First-principles data

mercurous sulphate (space group P2/c) was studied in r2SCAN+D4, where its unit-cell edge length a equals 6.303 Å, its b-axis length equals 4.411 Å, its unit-cell parameter c equals 8.377 Å and its β equals 92.35 degrees. Experimentally, it has a = 6.28, b = 4.427, c = 8.367 Å (X-ray diffraction, on the paper's own axes).
Ba₂B₁₀O₁₇ (space group P1̄) was studied in r2SCAN meta-GGA, where its unit-cell edge length a equals 6.732 Å, its b-axis length equals 9.926 Å, its unit-cell parameter c equals 10.116 Å, its α equals 76.09 degrees, its β equals 82.74 degrees and its unit-cell parameter γ equals 72.88 degrees.
Within HSEsol, L12 ScPt3 (space group Pm-3m) is found to have a unit-cell edge length a of 3.937 Å. Experiment gives ScPt3 (Pm-3m) a = 3.954 Å (diffraction).
Nd₄InSbS₉ (space group P4₃2₁2) was studied in AM05, where its unit-cell edge length a equals 10.077 Å and its unit-cell parameter c equals 27.745 Å. Experimentally, Nd4InSbS9 (P43212) has a = 10.072, c = 27.829 Å (293 K, diffraction).